| formula | case | measured | method | volume [Å³ per atom] |
|---|---|---|---|---|
| CsCl-type magnesia | at a pressure of 12 GPa | MgO (Fm-3m) at ambient pressure: volume = 9.33 Å³/atom (diffraction) | DFT-HSE06 | 8.4 |